Computed values

According to GFN1-xTB (tight binding), ZrTiVN4 (Cmc2_1) (remark: doubtful: it relaxed to a cell whose proportions differ from the given one's by over 8%) has a volume of 8.7 Å³ per atom.

At the HSE06 hybrid DFT level, LaAl (Cmcm) shows a volume of 26.7 Å³ per atom.

At the r2SCAN meta-GGA level, ZnAl5 (P2/m) shows a volume of 15.7 Å³ per atom.

At the MACE-MPA-0 (machine-learned potential) level, A-type Lu2O3 shows a volume of 12.7 Å³ per atom. In the lab, Lu2O3 (I213) shows a volume of 13.94 Å³/atom (diffraction).

At the r2SCAN meta-GGA level, Mg2Pd4Sn3 (C2/m) shows a volume of 18.4 Å³ per atom.

At the r2SCAN meta-GGA level, ZrTi3Pd12 (P-3m1) shows a volume of 15.1 Å³ per atom.

According to r2SCAN meta-GGA, Ca2Pd2Ge (C2/c) has a volume of 21.2 Å³ per atom.

At the r2SCAN meta-GGA level, Ag2GeS3 (P2_1/c) shows a volume of 22.2 Å³ per atom. In experiments on Ag2GeS3 (Cmc21), the volume is 22.06 Å³/atom (diffraction).

At the rSCAN level, Ba2SrCaO4 (P4/mmm) shows a volume of 18.7 Å³ per atom.

At the r2SCAN meta-GGA level, Pb4Se3 (C2/m) shows a volume of 30.0 Å³ per atom.

According to SCAN0, Cs2BaSrTe2F2 (P4mm) has a volume of 32.8 Å³ per atom.

At the HSE06 hybrid DFT level, CsNaHgTe2 (I-4m2) shows a volume of 36.9 Å³ per atom.

According to r2SCAN meta-GGA, Mg2Pd2In3 (C2/m) has a volume of 20.3 Å³ per atom.

According to r2SCAN meta-GGA, SrPdIn4 (P2_1/m) has a volume of 24.7 Å³ per atom.

At the PET-OMat-S (machine-learned potential) level, Cu2CdPbTe4 (Fmm2) shows a volume of 31.9 Å³ per atom.

According to PET-OMAD-S (machine-learned potential), LaAu4Ag2 (I4/mmm) has a volume of 19.6 Å³ per atom.

At the DFT (PBEsol) level, Ba3Au (R-3m) shows a volume of 50.5 Å³ per atom.

At the MACE-MPA-0 (machine-learned potential) level, Na2AlBS4 (C2) shows a volume of 19.8 Å³ per atom.

According to DFT (PBEsol), BaCa3Zr2Ti2O12 (R3m) has a volume of 13.0 Å³ per atom.

At the DFT (PBEsol) level, Sr2Ni5PdSn (Cm) shows a volume of 17.0 Å³ per atom.

According to SevenNet-0 (machine-learned potential), SiSn (Fmmm) has a volume of 29.3 Å³ per atom.

At the r2SCAN+D3(BJ) level, HfZr2S3Se3 (Cm) shows a volume of 23.9 Å³ per atom.

According to r2SCAN meta-GGA, SrTe3 (P-42_1m) has a volume of 33.7 Å³ per atom.

At the r2SCAN+rVV10 level, Mg4Ag3Al (P4/mmm) shows a volume of 18.0 Å³ per atom.

According to DFT (PBEsol), Au2Ag3 (Immm) has a volume of 16.7 Å³ per atom.

At the HSE03 level, Ir2Cu3Al5 (C2/m) shows a volume of 14.5 Å³ per atom.

At the DFT (PBEsol) level, Sr2AgGa (P4/mmm) shows a volume of 28.3 Å³ per atom.

At the PET-OMat-S (machine-learned potential) level, Sc5RuPd4 (P4/mmm) shows a volume of 17.9 Å³ per atom.

At the MACE-MPA-0 (machine-learned potential) level, Co3Ni2AgAl15 (Cm) shows a volume of 14.5 Å³ per atom.

According to PET-OMat-S (machine-learned potential), TaNi5 (C2/m) has a volume of 11.8 Å³ per atom.

At the PET-MAD-S 1.6 (machine-learned potential) level, In4GaTe3Se2 (R3m) shows a volume of 27.4 Å³ per atom.

At the SG4 level, Ti3Rh2Pt2 (C2/m) shows a volume of 14.7 Å³ per atom.